Simulation summary

Crystal	Space group	Case	Functional	Remark	Result	experimental value
β-gallium(II) sulfide	P6$_{3}$/mmc, No. 194	[11$\bar{2}$0] axis strained uniaxially by -1.5%	rev-vdW-DF2	-	hole mass (harmonic mean over directions) 0.391 m_e; energy relative to the unstrained cell 1.735 meV/atom; uniaxial stress, positive in tension -1.619 GPa	-
cubic Ba2BiTaO6	Fm-3m	at 10 GPa	DFT-r2SCAN	-	hole mass (harmonic mean over directions) 0.344 m_e	-
nitrous oxide	Pnma, No. 62	-	mTASK	doubtful	hole mass (harmonic mean over directions) 4.182 m_e	-
A-type yttrium oxide	-	-	DFT-r2SCAN	-	hole mass (harmonic mean over directions) 0.945 m_e	-
YGa$_{2}$ScN$_{4}$	Pmm2, No. 25	-	DFT-r2SCAN	-	hole mass (harmonic mean over directions) 2.128 m_e; median energy of the optical transitions 6.051 eV	-
zirconium trisulfide	Cmcm, No. 63	[001] axis strained uniaxially by +0.5%	EV93	-	hole mass (harmonic mean over directions) 1.099 m_e	unstrained ZrS3 (P21/m): hole mass 0.87 m_e (along b, nano-ARPES)
ZnHgMg$_{2}$SeTe$_{3}$	Amm2, No. 38	-	DFT-PBEsol	doubtful	hole mass (harmonic mean over directions) 0.188 m_e	-
Al$_{2}$Si$_{4}$Se$_{11}$	P$\bar{1}$, No. 2	-	r²SCAN+D3(BJ)	doubtful	hole mass (harmonic mean over directions) 1.835 m_e	-